Calculated properties

According to PET-OMat-S (machine-learned potential), NiPtGeSi in Pmn2₁, no. 31 (remark: without LO-TO splitting) has a highest Γ-point phonon frequency of 429 cm^-1.
According to LDA, hexagonal NiS (remark: without LO-TO splitting) has a highest Γ-point phonon frequency of 310 cm^-1. Measurements on NiS (R3m) find a highest zone-centre phonon of 370 cm⁻¹ (Raman).
According to GFN1-xTB (tight binding), a 2D sheet of C (uniaxial strain of +1.5% parallel to the shortest primitive vector) (remark: without LO-TO splitting) has a highest Γ-point phonon frequency of 1477 cm^-1.
According to GGA-PBE, tin silicide (SnSi₅) in P3m1, no. 156 (remark: without LO-TO splitting) has a highest Γ-point phonon frequency of 477 cm^-1.
According to PET-OMAD-S (machine-learned potential), tin cadmium sulfide (SnCdS₂) in P4/mmm, no. 123 (uniaxially strained by +1% along [100]) (remark: without LO-TO splitting) has a highest Γ-point phonon frequency of 197 cm^-1.
According to GGA-PBEsol, TiCo2Al in P4/mmm (remark: without LO-TO splitting) has a highest Γ-point phonon frequency of 402 cm^-1.
At the GGA-PBEsol level, sodium germanide (NaGe₂) in P3̄m1, no. 164 (with the lattice vectors of SrGe₂) (remark: without LO-TO splitting) shows a highest Γ-point phonon frequency of 243 cm^-1.
At the PBE+D3(BJ) level, PAsO4 in Pnma (-2.4% biaxial strain in the (001) plane) (remark: without LO-TO splitting) shows a highest Γ-point phonon frequency of 1204 cm^-1.
At the PW91 level, ordered Sn₀.₇₅Ge₀.₂₅ in P4̄m2, no. 115 (biaxially strained by -2.4% in the (001) plane) (remark: without LO-TO splitting) shows a highest Γ-point phonon frequency of 208 cm^-1.
At the SevenNet-0 (machine-learned potential) level, cesium scandium tantalum oxide (Cs₂ScTa₂O₈) in P4/mmm, no. 123 (remark: without LO-TO splitting) shows a highest Γ-point phonon frequency of 842 cm^-1.
According to PBE+D3(BJ), KNaLi2Se2 in P4mm (remark: without LO-TO splitting) has a highest Γ-point phonon frequency of 396 cm^-1.
According to LDA, ZrGeO₄ in Cmmm, no. 65 (remark: without LO-TO splitting) has a highest Γ-point phonon frequency of 801 cm^-1. In experiments on ZrGeO4 (I41/a), the highest zone-centre phonon is 802 cm⁻¹ (powder, Raman spectroscopy).